crystal; symmetry; system; measured; functional; remark; result
In2AlGaSbAs3; Pmm2; -; -; GGA-PBEsol; -; "isotropic shear modulus μ (Hill approximation) 29.84 GPa; aggregate Young's modulus Y (VRH) 76.28 GPa; Voigt-Reuss-Hill Poisson ratio ν_VRH 0.278; Vickers hardness HV from an empirical formula 4.506 GPa; polycrystalline longitudinal elastic wave velocity vl 4.314 km s⁻¹; transverse elastic wave velocity in the polycrystal 2.392 km s⁻¹"
Al5N2As3; Cm; -; -; GGA-PBEsol; -; ΔHf -0.62 eV atom⁻¹
HgB2C8N8; P-3m1; -3% biaxial strain in the (0001) plane; -; PET-MAD-S 1.6+D3(BJ) (machine-learned potential); -; "energy relative to the unstrained structure 2.790 meV atom⁻¹; average of the two in-plane principal stresses (tension taken as positive) -0.890 GPa"
Cd2Mg2KAs3; R-3m; -; -; DFT-LDA; -; average volume per atom 24.1 Å³/atom
FeRhAl2; P4/mmm; -; -; MACE-MPA-0 (machine-learned potential); -; bulk modulus K 195 GPa
YRbSSe; R3m; -; -; LMBJ; -; directionally averaged hole effective mass (harmonic mean) 0.726 m_e
BiNa2H; I4mm; -; -; r2SCAN meta-GGA; -; "density 3.914 g/cm³; mean nearest-neighbour (NN) spacing 2.298 Å; a-axis length 5.556 Å; c-axis lattice parameter 7.036 Å; avg. 1NN shell distance (Bi site) 1.817 Å"
PdPtFe2; P4/mmm; +2.4% biaxial strain in the (001) plane; -; EAM (force field); -; average volume per atom 12.9 Å³/atom
HfTiS6; Pm; -; -; LDA+U; -; calculated VBM–CBM gap 0.77 eV
AlScN2; P2/m; -; -; HSE06 hybrid DFT; -; calculated VBM–CBM gap 1.91 eV
SnZnMg; F-43m; -; -; GGA-PBEsol; -; "density of states N(E) averaged over approximately EF ± 0.2 eV 0.235 states/eV per atom; avg. Fermi velocity vF 9.035 10⁵ m/s; isotropic shear modulus μ (Hill approximation) 25.12 GPa; aggregate Young's modulus Y (VRH) 65.42 GPa; c11 83.81 GPa; c12 40.73 GPa"
ZnCoRhTa; I-4m2; at 5 GPa; -; GGA-PBEsol; without LO-TO splitting; maximum zone-center phonon frequency (no LO-TO splitting) 239 cm⁻¹
Pb4CaSe2S3; C2/m; -; -; GGA-PBEsol; -; bulk modulus K 57 GPa
BaZnGa2Si; I-4m2; -; -; SevenNet-0 (machine-learned potential); -; ΔHf -0.35 eV atom⁻¹
AuBe5-type Ni5Hf; -; -; -; SevenNet-0 (machine-learned potential); -; lowest Γ-point phonon frequency excluding acoustic modes (imaginary reported as negative) 72.78 cm⁻¹
Al2PdCuSc2; C2/m; -; -; SevenNet-0 (machine-learned potential); -; ΔHf -0.66 eV atom⁻¹
AlAg2Cu2; I4/mmm; -; -; r2SCAN+SOC; -; density of states N(E) averaged over approximately EF ± 0.2 eV 0.242 states/eV per atom
Ti2GeSi3; Cm; -; -; r2SCAN meta-GGA; -; mean Ti-site bond distance (CN = 10) 2.709 Å
GaS (gallium monosulfide); R-3m; +2.25% shear strain between [11-20] and [0001]; -; PET-OMat-S+D3(BJ) (machine-learned potential); -; "energy relative to the unstrained structure 0.373 meV atom⁻¹; tangential stress 0.239 GPa"
Al3CuRhPt; Pmm2; -; -; PET-OMAD-S (machine-learned potential); -; lowest Γ-point phonon frequency excluding acoustic modes (imaginary reported as negative) 92.59 cm⁻¹
AlBAs2; P-4m2; -1.6% uniaxial strain along [001]; -; HSE06 hybrid DFT; -; calculated VBM–CBM gap 1.35 eV
Cu6MoTi2; P6/mmm; -; -; GGA-PBEsol; -; average volume per atom 12.6 Å³/atom
beta-cristobalite SiO2; I-42d; -0.8% biaxial strain in the (001) plane; -; MS2; -; "energy relative to the unstrained structure 0.482 meV atom⁻¹; average of the two in-plane principal stresses (tension taken as positive) -0.297 GPa"
Ga3AsSb2; P3m1; at 4 GPa; -; GAM; -; average volume per atom 27.1 Å³/atom
CsRbMg3SiAs4; P2; +1.5% shear strain between [010] and [100]; -; GGA-PBEsol; doubtful; static k value 13.7
antiperovskite Sr3NSb; Pm-3m; -; band gap = 1.15 eV (powder, diffuse reflectance); HSE12s; -; calculated VBM–CBM gap 0.96 eV
SnRhMnTi; F-43m; -; -; HISS; -; "c44 146.2 GPa; Voigt-Reuss-Hill Poisson ratio ν_VRH 0.238; polycrystalline longitudinal elastic wave velocity vl 6.422 km s⁻¹; transverse elastic wave velocity in the polycrystal 3.764 km s⁻¹; ΘD (elastic) 509.4 K"
AgYO; P4/nmm; -; -; GGA-PBEsol; -; bulk modulus K 79 GPa
SnCoCdSe4; I-4; -; -; MACE-MPA-0 (machine-learned potential); not the ground state; bulk modulus K 23 GPa
2H-copper(I) aluminate; P63/mmc; -2.4% biaxial strain in the (11-20) plane; -; WC; -; calculated VBM–CBM gap 2.23 eV
CoZrMg; Cmcm; at 6 GPa; -; PET-OMat-S (machine-learned potential); without LO-TO splitting; maximum zone-center phonon frequency (no LO-TO splitting) 312 cm⁻¹
HfTiN2O; I4mm; -; -; GGA-PBEsol; without LO-TO splitting; maximum zone-center phonon frequency (no LO-TO splitting) 809 cm⁻¹